Computed values

Crystal	Symmetry	System	Method	Remark	Result	measured
Ir2ScY4Mg	R-3m	-	PET-OMat-S (machine-learned potential)	without LO-TO splitting	highest phonon wavenumber at q = 0 (without LO–TO splitting) 257 cm-1	-
CuAsF4	Cmmm	at 8 GPa	BLYP	-	volume 13.2 Å³/atom	-
alpha-GaLiO2	-	+2.4% uniaxial strain along [11-20], other dimensions held	PBE0@PBE	-	calculated lowest direct band-gap energy E_dir 6.297 eV	unstrained GaLiO2 (orthorhombic, Pna21): band gap = 5.6 eV
GaInO3	P6_3/mmc	-	PET-OMat-S (machine-learned potential)	-	elastic stiffness coefficient c44 86.97 GPa; Poisson's ratio (Voigt–Reuss–Hill average) 0.309; longitudinal wave velocity of the polycrystalline aggregate 6.391 km s⁻¹; transverse elastic wave velocity in the polycrystal 3.361 km s⁻¹; θD from the mean sound velocity 488.6 K	-
ordered SnS1.75Se0.25	P3m1	-	PET-MAD-S 1.6+D3(BJ) (machine-learned potential)	-	VRH shear modulus G 22.38 GPa; isotropic Young's modulus in the Voigt–Reuss–Hill (VRH) scheme 56.49 GPa; elastic stiffness coefficient c11 127.5 GPa; elastic stiffness coefficient c12 43.81 GPa; elastic stiffness coefficient c13 12.98 GPa; elastic stiffness coefficient c33 37.24 GPa	-
Zr2SnBaO6	P4/mmm	-	PBE	doubtful	reciprocal of the direction-averaged inverse hole effective mass 1.455 mₑ	-
HfZr5N6	P-6m2	+1.2% biaxial strain in the (11-20) plane	PET-OMat-S (machine-learned potential)	-	strain energy 5.037 meV per atom; mean in-plane stress σ∥ (positive = tensile) 5.623 GPa	-
NbMo	Cmmm	-1.5% biaxial strain in the (100) plane	r²SCAN	doubtful: differences from other cells or methods may come from unequal k-meshes, smearings or other settings	lowest ω_opt(Γ) (< 0 if imaginary) 197.4 cm-1	-
TiC	P3m1	-	r2SCAN+rVV10	-	D(E) averaged from about 0.2 eV below to about 0.2 eV above EF 0.500 states/eV per atom	-
epsilon-Fe	-	-	LDA	-	B0 349 GPa	Fe (Im-3m): bulk modulus = 169.8 GPa (293 K, soft iron)
ordered KCl0.6Br0.4	R-3m	+1.2% shear strain between [0001] and [11-20]	PBEsol	-	me* 0.41 mₑ	-
Al2GaInO6	R3	-3.6% biaxial strain in the (10-10) plane	LDA	-	volume 9.2 Å³/atom	-
ZrZnK2O4	F-43m	-	SevenNet-0 (machine-learned potential)	-	volume 22.6 Å³/atom	-
SiSSe	P3m1	-	PBE+D3(BJ)	-	reciprocal of the direction-averaged inverse hole effective mass 0.539 mₑ; VRH shear modulus G 31.73 GPa; isotropic Young's modulus in the Voigt–Reuss–Hill (VRH) scheme 77.01 GPa; elastic stiffness coefficient c11 182.6 GPa; elastic stiffness coefficient c12 41.17 GPa	-
cubic TiSrO3	-	+0.5% biaxial strain in the (001) plane	PBE	-	calculated density 4.943 g/cc; mean NN distance 2.136 angstrom; shortest O–X distance (X in the first shell) 1.965 angstrom; longest O bond length in the first coordination shell 1.980 angstrom; strain perpendicular to the (001) plane -0.307 %	unstrained TiSrO3 (Pm-3m): density = 5.13 g/cm³ (specific gravity)
MnCuSb	I-4m2	+2% biaxial strain in the (001) plane	PBE	-	strain perpendicular to the (001) plane -2.177 %	-
η-InCu2	P6_3/mmc	-	r²SCAN	-	lattice parameter along the a axis 4.419 angstrom; unit cell dimension c 5.291 angstrom; calculated density 8.979 g/cc; mean NN distance 2.583 angstrom	a = 4.278, c = 5.249 Å (Ni2In type)
β-WSi2	-	-	PBE	-	VRH shear modulus G 147.6 GPa; isotropic Young's modulus in the Voigt–Reuss–Hill (VRH) scheme 362.2 GPa; elastic stiffness coefficient c11 423.9 GPa; elastic stiffness coefficient c12 79.72 GPa; elastic stiffness coefficient c13 143.0 GPa; elastic stiffness coefficient c33 414.1 GPa	WSi2 (I4/mmm): shear modulus = 204 GPa, Young's modulus = 468 GPa
ordered MoS0.5Se1.5	-	freestanding sheet, +1.5% uniaxial strain along a shortest lattice vector	vdW-DF-cx	doubtful	VBM depth below vacuum 5.44 eV	-
CdAl2Se2Te2	C2	+3% biaxial strain in the (001) plane	SevenNet-0 (machine-learned potential)	-	volume 30.9 Å³/atom	-
Ga2AlAs3	I-4m2	-	HSE06@PBE	-	calculated lowest direct band-gap energy E_dir 1.625 eV	-
ordered Ge0.5Si0.5O2	P-3m1	at 2 GPa	PBE	-	calculated band gap 3.83 eV	-
fcc Ni	-	-	LDA	-	volume 10.0 Å³/atom	volume = 10.94 Å³/atom (293 K, diffraction)
CuSe	F-43m	-	revTPSS	-	formation enthalpy 0.01 eV/atom	CuSe (P63/mmc): formation enthalpy = -39.6 kJ/mol (at 298 K, by calorimetry)
orthorhombic perovskite PbBaO3	-	+2.4% biaxial strain in the (001) plane, other dimensions held	PBE	doubtful	strain energy 11.33 meV per atom	-
InSc2YN4	I-4m2	-2% uniaxial strain along [110]	PBEsol	without LO-TO splitting	highest phonon wavenumber at q = 0 (without LO–TO splitting) 512 cm-1	-
CdSnS2	P4mm	-	rev-vdW-DF2	doubtful	D(E) averaged from about 0.2 eV below to about 0.2 eV above EF 0.132 states/eV per atom	-
ordered Ga0.5Al0.5As	P3m1	-	MS2	-	me* 0.09 mₑ	-
monoclinic Co2Li3SbO6	-	-	PBE	doubtful	maximum spin magnetic moment on a single atom 2.499 μB	-
L12 Cu3Pt	-	on the lattice of PtNi3	r²SCAN	-	D(E) averaged from about 0.2 eV below to about 0.2 eV above EF 0.393 states/eV per atom	-
YCaAsS	P4/mmm	-	SevenNet-0 (machine-learned potential)	-	elastic stiffness coefficient c44 27.47 GPa	-
wurtzite BP	P63mc	-0.5% biaxial strain in the (0001) plane	r²SCAN	-	lowest ω_opt(Γ) (< 0 if imaginary) 225.1 cm-1	-